Within r²SCAN+rVV10, Cu13Ti5Se16 in Pmm2 is found to have a density of 5.55 g/cm³, an energy above competing phases of 54 meV/atom and a cohesive energy of 4.21 eV/atom.
Li3Fe3Te2O12 in P1 was studied in r²SCAN, where its density equals 4.99 g/cm³, its energy above competing phases equals 23 meV/atom and its cohesive energy equals 4.47 eV/atom.
Within HSE06, orthorhombic K2SiP2 in Ibam, No. 72 is found to have a theoretical band gap of 1.96 eV.
cubic ZrFeCo2 in Fm-3m, No. 225 was studied in r²SCAN, where its largest atomic moment equals 3.26 μB, its magnetisation equals 1.20 T, its size of the spin polarisation at Fermi level equals 30 % and its lead of parallel spins over the best other order equals 141 meV per magnetic atom.
Within r²SCAN+rVV10, rocksalt LiBr is found to have a theoretical least direct gap of 5.92 eV. Measurements on LiBr (Fm-3m) find a band gap of 7.6 eV (rock salt, mostly low-temperature values).
Within r²SCAN, cubic TcAl4 in Im-3m, No. 229 is found to have a net moment of 0.00 μB per atom.
tetragonal TiVMn3 in P4/nmm, No. 129 was studied in GGA-PBE, where its net moment equals 0.08 μB per atom.
rhombohedral CsRbO in R3m, No. 160 was studied in HSE06, where its theoretical least direct gap equals 2.84 eV.
Within HSE06, tetragonal TlAlTe2 in I4/mcm, No. 140 is found to have a theoretical least direct gap of 1.09 eV, a density of 6.35 g/cm³ and an energy above competing phases of -90 meV/atom.
Within HSE06, CoF3 in C2/c is found to have a theoretical band gap of 4.09 eV.
Within B3LYP, monoclinic FeO in C2/c, No. 15 is found to have a theoretical least direct gap of 2.45 eV and a density of 5.63 g/cm³. As measured, FeO (cubic, Fm-3m) has a density of 5700 kg/m³ (298 K).
C15 TaCo2 in Fd-3m, No. 227 was studied in GGA-PBE, where its net moment equals 0.22 μB per atom.
Ag3SbS4 in P-43m was studied in r²SCAN, where its theoretical least direct gap equals 0.51 eV.
Within r²SCAN+U, ZnCoW2O8 in P2 is found to have a net moment of 0.00 μB per atom.
Within r²SCAN, triclinic Li3CuNbO5 in P-1, No. 2 is found to have a density of 4.58 g/cm³, an energy above competing phases of 83 meV/atom and a cohesive energy of 5.10 eV/atom.
Within r²SCAN+U, tetragonal SrLaVO4 in I4mm, No. 107 is found to have a density of 5.98 g/cm³ and an energy above competing phases of -16 meV/atom.
Within HSE06, Cu3O4 in P21/c is found to have a net moment of 0.14 μB per atom.
K2Ba2OTe2 in I4/mmm was studied in r²SCAN, where its volume equals 34.1 Å³ per atom.
Within r²SCAN+rVV10, orthorhombic FeF2·2H2O in Immm, No. 71 is found to have a largest atomic moment of 3.36 μB, a magnetisation of 0.00 T and a lead of parallel spins over the best other order of -25 meV per magnetic atom.
Within HSEsol, cubic Sr3SbBr3 in I4132, No. 214 is found to have an energy of formation of -1.95 eV per atom.
Within r²SCAN+rVV10, Cs3Fe4F12 in Cm is found to have a net moment of 0.47 μB per atom.
orthorhombic LaBS3 in Pna21, No. 33 was studied in HSE06, where its theoretical band gap equals 3.47 eV. Experiment gives LaBS3 (Pna21) a band gap of 2.9 eV (powder, diffuse reflectance).
KV3O6(SeO3)2 in P63 was studied in HSE06, where its theoretical band gap equals 4.05 eV.
orthorhombic LiAlSiO4 in C2221, No. 20 was studied in HSE06, where its theoretical band gap equals 6.95 eV.
monoclinic IrBS3 in C2/m, No. 12 was studied in HSE06, where its theoretical band gap equals 0.69 eV.
orthorhombic Bi2O3 in Pmn21, No. 31 was studied in r²SCAN+rVV10, where its energy of formation equals -1.28 eV per atom. Experiment gives Bi2O3 (P21/c) a formation enthalpy of -573.9 kJ/mol.
Within HSE06, orthorhombic RaCu4SnSe4 in Amm2, No. 38 is found to have an energy of formation of -0.66 eV per atom.
Within r²SCAN, LaNi2B2 in I4/mmm (no spin) is found to have a bulk modulus of 124 GPa.
tetragonal NaPdPS4 in I4/mcm, No. 140 was studied in HSE06, where its theoretical least direct gap equals 2.54 eV.
Within r²SCAN, tetragonal LaAgAs in P4/nmm, No. 129 is found to have a density of 7.05 g/cm³, an energy above competing phases of 108 meV/atom, a cohesive energy of 4.34 eV/atom and a states at Fermi level of 0.42 per eV per atom.
Within GGA-PBEsol, monoclinic Cd3Fe(SO4)4 in Pm, No. 6 is found to have a volume of 12.0 Å³ per atom.
orthorhombic KNa2BO3 in Pmmn, No. 59 was studied in HSE06, where its theoretical least direct gap equals 4.99 eV.